Simulation summary

gallium sulfide (GaS) (R-3m), at 4 GPa
functional: HSE06+D3
a-axis lattice constant: 3.516 angstrom
cell length c: 22.11 angstrom
mass density: 4.284 g/cm3
mean nearest-neighbor separation: 2.297 angstrom
distance from gallium to the closest atom in its first coordination shell: 2.297 angstrom
first-shell Ga bond distance (max.): 2.411 angstrom
experimental value: GaS (3-layer polytype, R-3m) at ambient pressure: a = 3.605, c = 23.45 Å (powder X-ray diffraction); GaS (hexagonal, P63/mmc) at ambient pressure: density = 3.8 g/cm³ (298 K)

CdI2-type VTe<sub>2</sub>, -1.5% biaxial strain in the (0001) plane
functional: rev-vdW-DF2
a-axis lattice constant: 3.563 angstrom
cell length c: 6.755 angstrom
mass density: 6.847 g/cm3
mean nearest-neighbor separation: 2.688 angstrom
distance from tellurium to the closest atom in its first coordination shell: 2.688 angstrom
first-shell Te bond distance (max.): 2.688 angstrom
experimental value: unstrained VTe2 (CdI2 type, P-3m1): a = 3.689, c = 6.405 Å

MnNi3Co (I4mm)
functional: PBEsol
a-axis lattice constant: 2.910 angstrom
cell length c: 12.95 angstrom
mass density: 8.785 g/cm3
mean nearest-neighbor separation: 2.412 angstrom

MgO (Pm-3m), at 16 GPa
functional: HSE06
a-axis lattice constant: 2.546 angstrom
mass density: 4.053 g/cm3
mean nearest-neighbor separation: 2.205 angstrom
distance from magnesium to the closest atom in its first coordination shell: 2.205 angstrom
first-shell Mg bond distance (max.): 2.205 angstrom
ΔV/V<sub>0</sub>: -8.110 %
experimental value: MgO (periclase, Fm-3m) at ambient pressure: density = 3.6 g/cm³ (298 K)

silver indium fluoride (Ag<sub>2</sub>InF<sub>5</sub>) (Cmcm), -1% biaxial strain in the (010) plane
functional: r²SCAN
a-axis lattice constant: 4.189 angstrom
unit-cell edge length b: 12.70 angstrom
cell length c: 10.27 angstrom
mass density: 5.175 g/cm3
mean nearest-neighbor separation: 2.130 angstrom
distance from fluorine to the closest atom in its first coordination shell: 2.043 angstrom

InB<sub>6</sub>N<sub>4</sub>As<sub>3</sub> (Imm2), -0.8% biaxial strain in the (010) plane
functional: r²SCAN
a-axis lattice constant: 3.020 angstrom
unit-cell edge length b: 3.062 angstrom
cell length c: 30.79 angstrom
mass density: 5.372 g/cm3
mean nearest-neighbor separation: 1.817 angstrom
distance from indium to the closest atom in its first coordination shell: 2.123 angstrom

C18H4F4N4S4 (P-1), at 2 GPa
functional: HSE06+D3
a-axis lattice constant: 5.601 angstrom
unit-cell edge length b: 7.813 angstrom
cell length c: 9.136 angstrom
mass density: 2.100 g/cm3
mean nearest-neighbor separation: 1.316 angstrom
d<sub>avg</sub> (F site to first-shell neighbours): 1.338 angstrom
experimental value: C18H4F4N4S4 (P-1): a = 3.855, b = 6.64, c = 16.61 Å (single crystal, single-crystal X-ray diffraction, on the paper's own axes)

intermetallic TiNbCo<sub>5</sub>Al (Pmm2)
functional: r²SCAN
a-axis lattice constant: 3.414 angstrom
unit-cell edge length b: 3.717 angstrom
cell length c: 7.531 angstrom
mass density: 8.035 g/cm3
mean nearest-neighbor separation: 2.480 angstrom